DFT results

Formula & Symmetry & Case & Theory & Computed lowest direct bandgap [eV] & lab value \\
\hline
ordered AlAs₀.₈Sb₀.₂ & I4̄, #82 & uniaxially strained by +0.8% along [001] & hybrid DFT (HSE06) & 2.364 & - \\
CsLuS2 & R-3m & - & DFT (r2SCAN) & 3.138 & - \\
ordered Mg₀.₂₅Zn₀.₇₅O & I4̄2m, #121 & uniaxially strained by +0.5% along [100] & DFT (PBEsol) & 1.280 & Mg0.25Zn0.75O (alloy, wurtzite, P63mc): band gap = 3.8 eV (film, 300 K, optical absorption) \\
Cs2 Li2 O4 Sn1 & C2/m, #12 & lattice fixed to that of Rb₂Li₂SnO₄ & PBEsol+D3(BJ) & 3.294 & - \\
Be2 Bi1 Sb3 Si2 & C2, #5 & - & HISS & 1.458 & - \\
Y2Sc3N5 & C2/m & - & LC-ωPBE & 6.624 & - \\
ordered Bi₂Se₀.₅Te₂.₅ & R3̄m, #166 & - & optB88-vdW & 0.326 & - \\
O8 Si2 Ti1 Zr1 & Immm, #71 & - & hybrid DFT (HSE06) & 2.911 & - \\
Mg2 O4 Si1 & P3̄m1, #164 & - & DFT-LDA & 4.905 & Mg2 O4 Si1 (forsterite, Pnma): band gap = 7.8 eV \\
Li3 Se2 Ta1 Te2 & Cmm2, #35 & uniaxially strained by +1.5% along [010] & DD-r2SCANH & 4.098 & - \\
Al1 Ga1 P1 Sb1 & P4̄m2, #115 & - & MN15 & 2.219 & - \\
Al3 As2 Ga1 P2 & Pmm2, #25 & at 1.5 GPa & hybrid DFT (HSE06) & 2.091 & - \\
Ag1 F3 Zn1 & Pm3̄m, #221 & - & DFT (PBEsol) & 2.200 & - \\
K2 Na2 O4 Si1 & C2/m, #12 & - & r2SCAN+D3(BJ) & 1.016 & - \\
Ba2 Mg2 P4 Sr1 & C2/m, #12 & - & r2SCAN+rVV10 & 0.485 & - \\
Ca2 O4 Pt1 & Cmmm, #65 & - & DFT-LDA & 1.580 & - \\